SrCaNI in P-3m1
functional: r2SCAN
remark: doubtful
m_h* (harmonic average over directions): 4.481 m_e

tetragonal AlBaPdSi₂ in I4mm
functional: PBEsol
calculated band gap: 0.00 eV

Cu3AsTe2Se2 in C2
functional: WC
density of states within about 0.2 eV of the Fermi energy: 0.357 states/eV per atom

orthorhombic H₂KPdRb in Cmcm
functional: r2SCAN+D3(BJ)
static relative permittivity: 8.5

tetragonal Cs₄CuKO₂S in P4/mmm
functional: PBEsol
bulk modulus: 23 GPa

cubic CuMgPt₆ in Fm3̄m
functional: PET-OMAD-S (machine-learned potential)
remark: without LO-TO splitting
highest phonon wavenumber at q = 0 (without LO–TO splitting): 295 1/cm

cubic HfK₂O₆Te in Fm3̄m
functional: SevenNet-l3i5 (machine-learned potential)
remark: without LO-TO splitting
highest phonon wavenumber at q = 0 (without LO–TO splitting): 809 1/cm

GaAl4PSb4 in R3m, +3% biaxial strain in the (0001) plane
functional: r2SCAN
lowest zone-centre optic mode frequency (negative when imaginary): 39.98 1/cm

monoclinic AsBi₃Ge₂Hg₂ in C2
functional: r2SCAN+rVV10
formation energy: 0.17 eV/atom

tetragonal Al₂MgSe₄ in P4̄2m
functional: r2SCAN
calculated band gap: 2.68 eV

rhombohedral ClFGdI in R3m
functional: r2SCAN+D3(BJ)
bulk modulus: 31 GPa

hexagonal CRuVW in P6̄m2
functional: PBEsol
bulk modulus: 301 GPa

hexagonal Sc₃Si in P6₃/mmc
functional: r2SCAN+rVV10
formation energy: -0.43 eV/atom

VWP2 in P-3m1
functional: PBEsol
room-temperature resistivity: 18.3 micro-ohm cm

orthorhombic AlBN₂ in Pmn2₁, -1.5% (001) biaxial strain
functional: DD-PBE0
calculated minimum direct band gap: 6.675 eV

orthorhombic yttrium niobate in Cmc2₁
functional: r2SCAN
D_calc: 5.191 g/cm³
mean NN distance: 1.992 Å
unit-cell edge length a: 3.832 Å
b-axis length: 15.12 Å
lattice parameter c: 5.427 Å
mean distance between the yttrium site and the 9 closest atoms: 2.564 Å
experiment: YNbO4 (C2/c): density = 5.52 g/cm³

monoclinic AsGa₃Hg₃Sb₂Te₃ in Cm
functional: MACE-MPA-0 (machine-learned potential)
average volume per atom: 32.1 Å³ per atom

cubic copper(I) tetracyanoborate in P4̄3m, -2.4% (111) biaxial strain
functional: r2SCAN
unit-cell edge length a: 5.363 Å
D_calc: 1.925 g/cm³
mean NN distance: 1.270 Å
shortest center-to-vertex distance in the B coordination polyhedron: 1.579 Å
maximum distance from B to its first-shell neighbors: 1.579 Å
lattice strain Δd/d_0 of the (111) planes: 3.464 %
experiment: unstrained CuBC4N4 (P-43m): density = 1.94 g/cm³ (experimental density, not X-ray); unstrained CuBC4N4 (P-43m): a = 5.431 Å (X-ray diffraction)

Cd4SnS5 in Imm2
functional: MACE-MPA-0+D3(BJ) (machine-learned potential)
formation energy: -0.58 eV/atom

Nb6CN5 in P-31m
functional: PET-MAD-S 1.6 (machine-learned potential)
bulk modulus: 257 GPa

trigonal SSe₅Sn₃ in P3m1
functional: rVV10
remark: without LO-TO splitting
highest phonon wavenumber at q = 0 (without LO–TO splitting): 280 1/cm

orthorhombic Ga₂Ge₂In₂SeTe₅ in Amm2
functional: PBEsol
formation energy: -0.19 eV/atom

monoclinic AlAsGa₂S₃ in Cm
functional: r2SCAN
m_e*: 0.20 m_e

LaNi2P2 in I4/mmm, -1% biaxial strain in the (001) plane
functional: PBEsol
density of states within about 0.2 eV of the Fermi energy: 0.369 states/eV per atom
Drude plasma energy ħω_p averaged over directions: 3.924 eV
intraband plasma frequency ω_p (E ∥ ab): 3.750 eV
c-axis unscreened plasma energy: 4.250 eV
mean ρ_0 × λ over crystal directions: 15.63 10⁻¹⁶ Ω m²
resistivity–mean free path product in the basal plane: 17.39 10⁻¹⁶ Ω m²

tetragonal Ru₃Zr₅ in P4/mmm
functional: CHGNet 0.3.0 (machine-learned potential)
average volume per atom: 19.3 Å³ per atom

orthorhombic O₃PtSr in Cmcm
functional: r2SCAN
G_VRH: 76.30 GPa
VRH-averaged elastic modulus E: 197.9 GPa
Voigt-Reuss-Hill Poisson ratio ν_VRH: 0.297
polycrystalline longitudinal sound velocity: 5.495 km s⁻¹
polycrystalline shear wave velocity: 2.952 km s⁻¹

tetragonal Al₄AsP₂Sb in P4̄m2
functional: PBEsol
bulk modulus: 73 GPa

rhombohedral AuGeP in R3m
functional: B1WC
calculated band gap: 1.33 eV

trigonal Al₃NiRu₂ in P3̄m1
functional: WC
average volume per atom: 12.8 Å³ per atom

tetragonal Ba₃N₂OZn in P4/mmm
functional: SevenNet-0 (machine-learned potential)
lowest zone-centre optic mode frequency (negative when imaginary): -50.97 1/cm

RhNi2Sn in P4/mmm
functional: HSE06
average volume per atom: 13.7 Å³ per atom

hexagonal CsNaS in P6₃/mmc
functional: PBEsol
unit-cell edge length a: 4.738 Å
lattice parameter c: 9.643 Å
D_calc: 3.329 g/cm³
mean NN distance: 3.039 Å